Calculated properties

At the PBEsol level, trigonal AlGaNAs in P3m1, No. 156 (lattice parameters set to GaAlNP values) (remark: doubtful: differences from other cells or methods may come from unequal k-meshes, smearings or other settings; without LO-TO splitting) shows a highest phonon wavenumber at q = 0 (without LO–TO splitting) of 572 cm-1. At the PET-OMat-S (machine-learned potential) level, Ti7C3N4 in I4mm (+1% biaxial strain in the (001) plane) shows a V/N of 10.0 A^3/atom. At the GFN1-xTB (tight binding) level, MoTi3V2N6 in Pmm2 (remark: doubtful: it relaxed to a cell whose proportions differ from the given one's by over 8%) shows a frequency of the lowest Γ-point optical mode (negative values denote imaginary frequencies) of 10.38 cm-1. According to MACE-MPA-0 (machine-learned potential), orthorhombic Sn3SiO8 in Immm, No. 71 (+1.5% biaxial strain parallel to (001)) has a strain energy E_s of 6.981 meV atom⁻¹ and a direction-averaged in-plane stress σ_ip (positive for tension) of 6.356 GPa. According to PBEsol, rhombohedral GaSbP6 in R3m, No. 160 (-2% biaxial strain parallel to (0001)) has a lattice parameter a of 7.122 Å, a length of lattice vector c of 10.11 Å, a mass density of 4.234 g cm⁻³, an average nearest-neighbor distance of 2.301 Å, a shortest Sb–neighbor distance in the first coordination shell of 2.569 Å and a longest Sb bond length in the first coordination shell of 2.804 Å. At the HSE06@PBE level, monoclinic Al4GaYN6 in Cm, No. 8 shows a calculated E_g (direct) of 4.265 eV. At the PBEsol level, monoclinic Zn2MgO3 in Cc, No. 9 ([001] axis strained uniaxially by -4.5%) shows a calculated E_gap of 1.49 eV. Experiment gives Zn2MgO3 (alloy, P63mc) a band gap of 3.99 eV (film, optical transmission). At the HSEsol level, trigonal Cd5MgSe3Te3 in P3m1, No. 156 shows a calculated E_g (direct) of 1.161 eV. At the r2SCAN level, full-Heusler SnCo2Ti shows a V/N of 13.9 A^3/atom. As measured, it has a volume of 13.96 Å³/atom (diffraction). According to PBE, Ca3In2 in P4/mbm (remark: doubtful) has an electronic density of states near the Fermi level (within about 0.2 eV) of 0.694 states/eV per atom. According to rev-vdW-DF2, rhombohedral FeMnBr6 in R3, No. 146 (+3.6% biaxial strain parallel to (0001)) has a V/N of 27.9 A^3/atom. At the HSE06@PBE level, orthorhombic GaBiO3 in Imma, No. 74 shows a calculated E_g (direct) of 2.928 eV. According to LAK, trigonal zinc silicon nitride in P3m1, No. 156 (+1.5% biaxial strain in (0001), no Poisson relaxation) has a strain energy E_s of 5.819 meV atom⁻¹ and a direction-averaged in-plane stress σ_ip (positive for tension) of 6.375 GPa. At the optB88-vdW level, La2Cl3I3 in Amm2 shows a V/N of 32.6 A^3/atom. According to PBE+D3(BJ), AlBN2 in P-6m2 has a V/N of 12.2 A^3/atom. At the MS2 level, CsCdI3 in Pm-3m shows a V/N of 42.3 A^3/atom. At the LAK level, hcp copper (+0.75% biaxial strain parallel to (10-10)) shows an electronic density of states near the Fermi level (within about 0.2 eV) of 0.307 states/eV per atom and an average electron speed at the Fermi level of 10.19 10⁵ m/s. At the PBE level, tetragonal Al16Mn3Tm4 in P4/mmm, No. 123 shows a lattice parameter a of 6.048 Å and a length of lattice vector c of 11.26 Å. At the PBEsol level, tetragonal In2NiCo in P4/mmm, No. 123 (-2.4% biaxial strain parallel to (001)) shows an electronic density of states near the Fermi level (within about 0.2 eV) of 0.580 states/eV per atom, an average electron speed at the Fermi level of 4.517 10⁵ m/s, a spin polarisation of the electronic states near the Fermi level of 3.95 %, a largest single-site spin moment (m_max) of 0.503 μB, a strain energy E_s of 3.967 meV atom⁻¹ and a direction-averaged in-plane stress σ_ip (positive for tension) of -1.492 GPa. At the LDA level, tetragonal Si2C3 in I-4m2, No. 119 (under uniaxial strain of +2.4% in the [001] direction, other dimensions fixed) shows a calculated E_gap of 1.02 eV. According to r2SCAN, Rh in Fm-3m has a bulk modulus K of 275 GPa. In the lab, it shows a bulk modulus of 270 GPa. At the LDA level, rhombohedral Cr3TiO6 in R3, No. 146 (shear strain of +4.5% between the [1-100] and [0001] directions) shows a net magnetization of 0.20 μ_B/atom. At the PBE level, tetragonal MoGa2O6 in P42/mnm, No. 136 shows a heat of formation of -1.78 eV atom⁻¹. According to r2SCAN+SOC, rhombohedral SnZnAsSb in R3m, No. 160 ([1-100] axis strained uniaxially by -1%) has an electronic density of states near the Fermi level (within about 0.2 eV) of 0.028 states/eV per atom.